Calculated properties

Calculations on GaAuPdPt (P4mm) with r2SCAN meta-GGA yield a θ_D from elastic constants of 228.2 K. With PET-OMat-S (machine-learned potential), we obtain for Ba2CaNbS6 (C2/m) (at 4 GPa) a cell volume per atom of 24 A^3/atom. Calculations on Fe2Ca3O5Br2 (I4/mmm) ((001) plane strained biaxially by -4.5%) with OFR2 yield a computed E_gap of 0.0 eV. Calculations on AlAg2NaF6 (Fm-3m) (at 1.5 GPa) with DFT (PBEsol) yield a computed E_gap of 2.0 eV. With HSE06 hybrid DFT, we obtain for AuCuRb2Cl2Br4 (I4/mmm) (at 1.5 GPa) a computed minimum direct band gap of 0.984 eV. Calculations on ordered Ta0.2Nb0.8W (P4/mmm) with DFT (PBEsol) yield a bulk modulus of 253 GPa. With optB88-vdW, we obtain for TaTi5 (P6/mmm) a density of electronic states g(E) within roughly 0.2 eV on either side of the Fermi level of 1.204 states/eV per atom. Calculations on W5Ti2 (Fmmm) with r2SCAN meta-GGA yield a cell volume per atom of 16 A^3/atom. Calculations on Ga7Ti (Fm-3m) with OFR2 yield a cell volume per atom of 16 A^3/atom. With rSCAN, we obtain for Ga3ZnLa (I-4m2) a density of electronic states g(E) within roughly 0.2 eV on either side of the Fermi level of 0.250 states/eV per atom. With HSE06 hybrid DFT, we obtain for PtCu (Pmma) a θ_D from elastic constants of 203.8 K. Experimentally, PtCu (R-3m) has a Debye temperature of 314 K (from the low-temperature heat capacity, on a sample with 50.44 at.% Pt). With r²SCAN+rVV10, we obtain for Ge3Bi2Se6 (R3m) (at 0.5 GPa) a lattice parameter a of 3.959 Å, a unit-cell edge length c of 61.41 Å, a density ρ of 6.632 g/cm³ and a mean nearest-neighbour (NN) spacing of 2.737 Å.